First-principles data

HISS predicts that α-zinc diphosphide (+3% biaxial strain in the (001) plane) has a calculated band gap E_g of 2.28 eV. When unstrained ZnP2 (P41212) is measured, the band gap is 2.18 eV (single crystal, 293 K).